How well do first-principles methods describe MgAl2O4 spinel (Fd-3m)?

C11
- calculated, r2SCAN: 283 GPa
- calculated, PBE0: 284 GPa
- calculated, SG4: 267.5 GPa
- calculated, PBE: 255 GPa
- calculated, HSEsol: 291 GPa
- calculated, B3LYP: 279 GPa
- calculated, LAK: 290 GPa
- calculated, r²SCAN+D3: 287 GPa
- calculated, HSE06: 284 GPa
- calculated, PET-OMat-S (machine-learned potential): 265.5 GPa
- calculated, vdW-DF-cx: 262 GPa
- calculated, PBEsol: 265.8 GPa
- calculated, LDA: 283 GPa
- calculated, optB86b-vdW: 264 GPa
- measured: 282 GPa (spinel, single crystal, 298 K, adiabatic)
- measured: 281.3 GPa (293 K, resonant sphere technique)
- measured: 282.9 GPa (cubic, single crystal, 298 K)
- measured: 279 GPa (spinel, single crystal, 298 K)

Lattice constant a
- calculated, optB86b-vdW: 8.129 Å
- calculated, r²SCAN+D4: 8.064 Å
- calculated, LAK: 8.101 Å
- calculated, PBE: 8.166 Å
- calculated, PBE0: 8.077 Å
- calculated, PBEsol: 8.106 Å
- calculated, SCAN: 8.063 Å
- calculated, r²SCAN+D3: 8.059 Å
- calculated, BEEF-vdW: 8.182 Å
- calculated, vdW-DF-cx: 8.126 Å
- calculated, r2SCAN: 8.078 Å
- calculated, HSE06: 8.077 Å
- calculated, B3LYP: 8.119 Å
- calculated, LDA: 8.023 Å
- measured: 8.08 Å (spinel, 299 K, X-ray diffraction)

Electronic dielectric constant
- calculated, r²SCAN+D3: 2.9
- calculated, r²SCAN, on the r²SCAN+rVV10 structure: 2.9
- calculated, HSE06: 2.87
- calculated, revPBE: 3.09
- calculated, r2SCAN: 2.9
- calculated, r²SCAN+D3(BJ): 2.897
- calculated, PBE: 3.069
- calculated, PBEsol: 3.084
- calculated, RPBE: 3.09
- calculated, PBE0: 2.86
- calculated, LDA: 3.08
- calculated, B3LYP: 2.84
- calculated, r²SCAN, on the r²SCAN+D4 structure: 2.9
- calculated, HSEsol: 2.88
- measured: 2.96 (square of refractive index)
- measured: 3 (square of refractive index)
- measured: 2.77 (300 K, infrared reflectance)
- measured: 2.95 (square of refractive index, labelled sodium D line)

C12
- calculated, BEEF-vdW: 142 GPa
- calculated, r²SCAN+D4: 162 GPa
- calculated, r2SCAN: 159 GPa
- calculated, LDA: 162 GPa
- calculated, PBE0: 161 GPa
- calculated, SCAN: 164 GPa
- calculated, PBE+D3: 152 GPa
- calculated, MACE-MPA-0 (machine-learned potential): 146.6 GPa
- calculated, rVV10: 143 GPa
- calculated, revTPSS: 152 GPa
- calculated, PBE: 144 GPa
- calculated, HSE06+D3: 171 GPa
- calculated, PBEsol: 152.7 GPa
- calculated, HSE06: 161 GPa
- measured: 153 GPa (cubic, single crystal)
- measured: 155.4 GPa (spinel, 293 K)

Thermal expansion at 300 K
- calculated, r²SCAN, quasi-harmonic to first order: 5.7 10⁻⁶/K
- calculated, r2SCAN: 5.8 10⁻⁶/K
- calculated, a learned potential, quasi-harmonic to first order, on a structure that the potential relaxed and DFT didn't: 5.3 10⁻⁶/K
- measured: 7.6 10⁻⁶/K (cubic, 298 K)

Highest zone-center phonon (calculated without LO-TO splitting)
- calculated, vdW-DF-cx: 745 cm⁻¹
- calculated, r²SCAN+rVV10: 773 cm⁻¹
- calculated, PBE0: 774 cm⁻¹
- calculated, PBEsol, harmonic, on the crystal relaxed again in that: 742 cm⁻¹
- calculated, PET-OMat, harmonic, on a structure that the potential relaxed and DFT didn't: 734 cm⁻¹
- calculated, r2SCAN: 769.6 cm⁻¹
- calculated, r²SCAN+D4: 776 cm⁻¹
- calculated, HSE06: 774 cm⁻¹
- calculated, PBE: 732 cm⁻¹
- calculated, LDA: 761 cm⁻¹
- calculated, PET-OMAD, harmonic, on a structure that the potential relaxed and DFT didn't: 736 cm⁻¹
- calculated, PBEsol: 745.8 cm⁻¹
- calculated, AM05: 741 cm⁻¹
- calculated, MS2: 766 cm⁻¹
- measured: 768 cm⁻¹ (cubic spinel, single crystal, confocal Raman)
- measured: 782 cm⁻¹ (cubic spinel, single crystal, Raman spectroscopy)